Q: What does DFT-r2SCAN give for Ti3Ni4Zn (space group R-3m)?
A: The bulk modulus K is 171 GPa.

Task: estimate the DFT-r2SCAN result for Hf2NiGe (space group P21/m).
Answer: bulk modulus K 153 GPa

Experimentally, NiAl (Pm-3m) has a bulk modulus of 158 GPa.
Task: estimate the DFT-PBEsol result for B2 nickel monoaluminide (space group Pm-3m).
Answer: bulk modulus K 174 GPa

Experiment gives BAs (F-43m) a bulk modulus of 148 GPa (cubic).
Task: estimate the DFT-r2SCAN result for cubic boron arsenide.
Answer: bulk modulus K 141 GPa

Q: What does DFT-r2SCAN give for trigonal Ge2Te3 (space group P-31m)?
A: The bulk modulus K is 22 GPa.

Q: What does DFT-r2SCAN give for hexagonal SmIrIn (space group P-62m)?
A: The bulk modulus K is 115 GPa.

Task: estimate the r2SCAN+rVV10 result for triclinic LiGeSbTe3 (space group P1).
Answer: bulk modulus K 29 GPa

Task: estimate the r2SCAN+rVV10 result for BaMg2Ga2N4 (space group Cm).
Answer: bulk modulus K 132 GPa

Task: estimate the r2SCAN+U result for trigonal CoAs2O6 (space group P-31m).
Answer: bulk modulus K 169 GPa

Task: estimate the DFT-r2SCAN result for triclinic Li4Mn3Fe3Nb2O16 (space group P1).
Answer: bulk modulus K 135 GPa

Task: estimate the DFT-r2SCAN result for Y2Rh2Si (space group Immm).
Answer: bulk modulus K 115 GPa

Q: What does DFT-r2SCAN give for hexagonal HoZnIn (space group P6_3/mmc)?
A: The bulk modulus K is 73 GPa.

Q: What does r2SCAN+rVV10 give for Th3P4-type La3Se4?
A: The bulk modulus K is 73 GPa.

Q: What does DFT-r2SCAN give for hexagonal Zr5CuPb3 (space group P6_3/mcm)?
A: The bulk modulus K is 110 GPa.

Q: What does DFT-r2SCAN give for Ca4Pd4Si3 (space group C2/c)?
A: The bulk modulus K is 79 GPa.

Q: What does DFT-PBEsol give for perovskite CaTcO3?
A: The bulk modulus K is 190 GPa.

Task: estimate the DFT-r2SCAN result for tetragonal Ba2O (space group P4/nmm).
Answer: bulk modulus K 19 GPa

Task: estimate the DFT-r2SCAN result for cubic NpNi2 (space group Fd-3m).
Answer: bulk modulus K 131 GPa

Task: estimate the DFT-r2SCAN result for tetragonal Mn7ZnN2 (space group P4/mmm).
Answer: bulk modulus K 135 GPa

Q: What does r2SCAN+rVV10 give for tetragonal Ag3Hg2In3Te8 (space group P-4)?
A: The bulk modulus K is 43 GPa.

Task: estimate the DFT-r2SCAN result for orthorhombic Pr2Cu5Al5 (space group Pmmm).
Answer: bulk modulus K 100 GPa

Task: estimate the DFT-PBEsol result for tetragonal Y2MgGe2 (space group P4/mbm).
Answer: bulk modulus K 79 GPa

Task: estimate the DFT-r2SCAN result for orthorhombic LaSn2 (space group Cmmm).
Answer: bulk modulus K 51 GPa

Q: What does r2SCAN+rVV10 give for orthorhombic Sc5PS4 (space group Immm)?
A: The bulk modulus K is 108 GPa.

Task: estimate the DFT-r2SCAN result for orthorhombic TaFeAs (space group Pnma).
Answer: bulk modulus K 158 GPa

Task: estimate the r2SCAN+rVV10 result for Rb2Se2 (space group P-62m).
Answer: bulk modulus K 17 GPa

Task: estimate the DFT-r2SCAN result for LaCuS3 (space group P21).
Answer: bulk modulus K 69 GPa

Task: estimate the r2SCAN+rVV10 result for Suzuki-type Li6MgCl8.
Answer: bulk modulus K 33 GPa

Task: estimate the r2SCAN+rVV10 result for K2Zn5As4 (space group Cmcm).
Answer: bulk modulus K 53 GPa

Task: estimate the r2SCAN+D4 result for hexagonal GST-147 (space group P-3m1) (no spin).
Answer: bulk modulus K 31 GPa

Q: What does DFT-r2SCAN give for BaMg3Pb9 (space group C2/m)?
A: The bulk modulus K is 39 GPa.

Task: estimate the DFT-PBEsol result for ZnZr8N4 (space group I4/m).
Answer: bulk modulus K 147 GPa